DFT results

According to HISS, Ge1 Mn1 Zn1 in P4/nmm (remark: not the ground state) has a net moment of 1.32 μB/atom.
At the DFT-LDA level, S4 V1 Zr1 in Cm shows a net moment of 0.17 μB/atom.
At the DFT-LDA level, Sc1 Ti5 W2 Zn4 in I4/mmm shows a net moment of 0.03 μB/atom.
According to DFT (PBEsol), F4 Tl2 V1 in I4/mmm ((001) plane strained biaxially by +0.8%) has a net moment of 0.40 μB/atom.
At the DFT (PBEsol) level, O5 Pr2 S2 Sn2 in I4/mmm shows a net moment of 0.35 μB/atom.
According to hybrid DFT (HSE06), C1 Co1 Lu1 in P4$_{2}$/mmc has a net moment of 0.65 μB/atom.
At the rMS-RPBEl level, Mo1 Se4 V1 in P-6m2 shows a net moment of 0.16 μB/atom.
At the MS1 level, NiY2GeO6 in R-3 shows a net moment of 0.20 μB/atom.
According to SCAN, Fe3 Ga1 in Immm (under uniaxial strain of +2% in the [010] direction) has a net moment of 1.91 μB/atom.
At the DFT (r2SCAN) level, Fe5 Ga1 in Cmmm (+1.6% biaxial (001) strain at constant perpendicular cell length) shows a net moment of 2.22 μB/atom.
According to DFT (r2SCAN), MnCo2Al in Fm-3m (+1.6% biaxial strain in the (001) plane, other dimensions held) has a net moment of 1.06 μB/atom. Measurements on unstrained MnCo2Al (Fm-3m) find a saturation moment per atom of 1 μB.
At the DFT (r2SCAN) level, L12 Ni3Co in Pm-3m shows a net moment of 1.03 μB/atom. As measured, Ni3Co (alloy, Fm-3m) has a saturation moment per atom of 0.9625 μB (magnetic induction).
At the HISS level, Co1 In1 Sc2 in P4/mmm ((100) plane strained biaxially by -1.5%) shows a net moment of 0.30 μB/atom.
According to DFT (r2SCAN), ordered YFe$_{2}$Sn$_{0.5}$Si$_{1.5}$ in Amm2 has a net moment of 1.01 μB/atom.
At the DFT (r2SCAN) level, Cr1 Cu1 Se4 in P2/m (cell parameters taken from CrAuSe$_{4}$) shows a net moment of 0.00 μB/atom.
According to DFT (PBEsol), Cr1 Ni2 Pt2 in C2/m (cell parameters taken from WPt$_{2}$Ni$_{2}$) has a net moment of 0.13 μB/atom.